Simulation summary

| crystal | symmetry | case | measured | method | remark | result |
|---|---|---|---|---|---|---|
| LuAgSb2 | P4/nmm | (001) surface | - | r2SCAN | - | work function Φ 4.79 eV |
| BLaO6W | P21 | - | - | HSE06 | - | theoretical energy band gap 5.44 eV |
| CdN2Ti3 | P63/mmc | (10-11)-oriented surface | - | r2SCAN | - | specific surface energy 1.83 J m-2 |
| rock-salt MgSe | Fm-3m | - | density 4.2 g/cm³ (rock salt); MgSe (zinc blende, F-43m): band gap 4.05 eV (300 K) | HSE06 | - | theoretical direct gap E_g^dir 3.54 eV; theoretical E_g (with SOC) 2.51 eV; density 4.20 g/cm3; energy above the lowest-energy combination of other phases 16 meV atom⁻¹ |
| BeCd3Se4 | P-43m | selenium-site silicon | - | r2SCAN+rVV10, against HSE06's band edges | - | E_C − E_D 1.49 eV |
| Bi4Pt3Se2 | P31m | - | - | r2SCAN+rVV10 | - | density 11.88 g/cm3; energy above the lowest-energy combination of other phases 68 meV atom⁻¹; cohesion energy 4.06 eV/atom; DOS at E_F 0.32 per eV per atom |
| C2H4B2O2 | C2/c | neutral boron vacancy | - | r2SCAN+rVV10 | - | change in total supercell magnetisation on introducing a vacancy 1 μ_B |
| CuIn4Pt | P4/mmm | (201)-oriented surface | - | r2SCAN | - | specific surface energy 0.92 J m-2 |
| Ga16Ru7Zr6 | Fm-3m | - | - | r2SCAN | - | theoretical energy band gap 0.00 eV |
| As2Pt4SiSr2 | I-4m2 | (114)-oriented surface, slab: large | - | RPBE | - | adsorption energy of atomic hydrogen at the GGA-RPBE level -0.19 eV; CO adsorption energy (RPBE) -1.014 eV; RPBE adsorption energy of H relative to that of CO 0.83 eV |
| BiO3Sc | C2/c | - | - | r2SCAN+rVV10 | - | total magnetic moment per atom 0.00 μB per atom |
| tetragonal SrHfO3 | I4/mcm | - | SrHfO3 (Pnma): band gap 6.1 eV (film, spectroscopic ellipsometry); SrHfO3 (cubic perovskite, Pm-3m): band gap 6.1 eV | HSE06 | - | theoretical direct gap E_g^dir 5.78 eV; theoretical E_g (with SOC) 5.64 eV |
| Zn3TeS2 | Cmc21 | (110) surface | - | r2SCAN | on (110), next to S and Zn | kinetic barrier to dissociative adsorption of H2 gas with the r2SCAN meta-GGA 1.205 eV; r2SCAN saddle-point energy for H2 dissociation 1.20 eV; r2SCAN final-state (FS) energy of H2 split into neighbouring adsorbates 0.87 eV |
| C2MoU | Pnma | (112)-oriented surface | - | PBEsol | - | work function Φ 4.03 eV |
| ordered Hf0.25Ti0.75O2 | P-1 | - | - | r2SCAN | - | density 6.09 g/cm3; energy above the lowest-energy combination of other phases 50 meV atom⁻¹; cohesion energy 6.99 eV/atom |
| Ac3Pt8Rb | R3m | - | - | r2SCAN | - | elastic shear modulus 44 GPa; modulus of elasticity 119 GPa |
| AlFe2Tm | Pmma | (001)-oriented surface | - | r2SCAN | on (001), with the saddle 0.51 eV below the gas | kinetic barrier to dissociative adsorption of H2O gas with the r2SCAN meta-GGA 0.00 eV |
| Ca4MnO5 | I4/m | - | - | r2SCAN+U | - | surface oxygen vacancy formation energy 6.12 eV |
| Fe6Ga6Sm | Immm | - | - | r2SCAN | - | bulk modulus K 119 GPa |
| AuBa2InO4 | P4/mmm | - | - | HSE06 | - | theoretical energy band gap 2.68 eV |
| behierite (BO4Ta) | - | - | - | r2SCAN | - | elongation of the crystal's equilibrium form 1; equilibrium crystal shape (ECS) flatness 1.58; average surface energy of the equilibrium crystal shape 1.05 J m-2; ΔE_f (5 nm particle) -2.848 eV/atom; sphericity (Wulff construction) 0.84 |
| zinc-blende CoO | F-43m | - | - | HSE06 | - | theoretical energy band gap 2.37 eV |
| CuSiTi | Pnma | (210)-oriented surface | - | r2SCAN | - | ΔE_ads of undissociated NH3 at the r²SCAN level -1.31 eV |
| GaZr4N3 | P63/mmc | dilute Rh solute | - | r2SCAN | - | enthalpy of solution of Rh -0.03 eV; enthalpy of dissolution per Rh atom at saturation 1.22 eV; lattice volume change per dissolved rhodium atom -1.0 Å3 |